DFT-r2SCAN run on KS (dipotassium disulfide) in P6̄2m finished: volume = 31 Å³/atom
r²SCAN+rVV10 run on gamma-caesium lead triiodide finished: volume = 47 Å³/atom; vs observed: volume 44.51 Å³/atom (295 K, diffraction)